Li₆SbN [Cmme]; r2SCAN+rVV10; magnetic moment per atom: 0.00 μ_B/atom
SrCa2BiN [P4/mmm]; r2SCAN; magnetic moment per atom: 0.00 μ_B/atom
AlNbO3 [P63/mmc]; r2SCAN; magnetic moment per atom: 0.00 μ_B/atom
OsCrSr₂O₆ [P4/mcc]; r2SCAN+U; magnetic moment per atom: 0.00 μ_B/atom; vs measured: OsCrSr2O6 (R-3): saturation moment per atom = 0.022 μB (polycrystal, 4.5 K, vibrating-sample magnetometry up to 35 T)
Y2NiSnSe6 [Pbcn]; r2SCAN+rVV10; magnetic moment per atom: 0.00 μ_B/atom
ScZnO [R-3m]; r2SCAN; magnetic moment per atom: 0.00 μ_B/atom
Al₂Co₄FeZr [I4₁/amd]; r2SCAN; magnetic moment per atom: 0.75 μ_B/atom
ZrAl₄Mg₂SiN₈ [P1]; r2SCANh; magnetic moment per atom: 0.00 μ_B/atom
Ga₂CdO₂ [P2₁/c]; r2SCAN+rVV10; magnetic moment per atom: 0.00 μ_B/atom
Mn₆GeO₈ [I-4]; r2SCAN+U; magnetic moment per atom: 0.00 μ_B/atom
RuIn₂SbO₈ [P2/c]; r2SCAN; magnetic moment per atom: 0.00 μ_B/atom
Mn2IrGa [I-4m2]; r2SCAN; magnetic moment per atom: 0.01 μ_B/atom